| Formula | Symmetry | Case | Method | Result | measured |
|---|---|---|---|---|---|
| Zn2Hg2SeSTe2 | Pmm2 | - | Stillinger-Weber (force field) | frequency of the lowest Γ-point optical mode (negative values denote imaginary frequencies) 45.92 1/cm | - |
| InGaAl2O6 | Cm | - | MACE-MPA-0 (machine-learned potential) | frequency of the lowest Γ-point optical mode (negative values denote imaginary frequencies) 82.62 1/cm | - |
| Ba2BiVO6 | P4/mmm | - | PET-OMat-S (machine-learned potential) | frequency of the lowest Γ-point optical mode (negative values denote imaginary frequencies) -280.0 1/cm | - |
| antifluorite lithium selenide | - | - | PET-MAD-S 1.6 (machine-learned potential) | frequency of the lowest Γ-point optical mode (negative values denote imaginary frequencies) 279.6 1/cm | - |
| Ge3C | P21/m | - | GFN1-xTB (tight binding) | frequency of the lowest Γ-point optical mode (negative values denote imaginary frequencies) -711.6 1/cm | - |
| SnSe | - | sheet, +2% biaxial strain in its plane | DFT-PBEsol | frequency of the lowest Γ-point optical mode (negative values denote imaginary frequencies) 37.98 1/cm | - |
| GePdO2 | P4/mmm | - | DFT-PBEsol | frequency of the lowest Γ-point optical mode (negative values denote imaginary frequencies) -300.1 1/cm | - |
| Ti5W3 | Im-3m | - | EAM (force field) | frequency of the lowest Γ-point optical mode (negative values denote imaginary frequencies) 86.43 1/cm | - |
| Lu3C2I | P-3m1 | - | PET-OMAD-S (machine-learned potential) | frequency of the lowest Γ-point optical mode (negative values denote imaginary frequencies) 62.00 1/cm | - |
| ilmenite sodium antimonate | R-3 | +1% biaxial strain in the (0001) plane | DFT-PBEsol | frequency of the lowest Γ-point optical mode (negative values denote imaginary frequencies) 149.7 1/cm; average ε∞ 3.351; static refractive index n(0) averaged over directions 1.831; refractive index difference ne − no -0.239 | unstrained NaSbO3 (R-3): refractive index = 1.75 (powder, commercial grade, about 95% pure), size of the birefringence = 0.21 (at 589 nm, optically negative, rotary compensator) |
| InTaCl8 | P2 | - | PBE+D3(BJ) | frequency of the lowest Γ-point optical mode (negative values denote imaginary frequencies) 43.68 1/cm | - |
| ordered Cd0.8Hg0.2Se | I-4m2 | - | PET-MAD-S 1.6 (machine-learned potential) | frequency of the lowest Γ-point optical mode (negative values denote imaginary frequencies) 22.19 1/cm | - |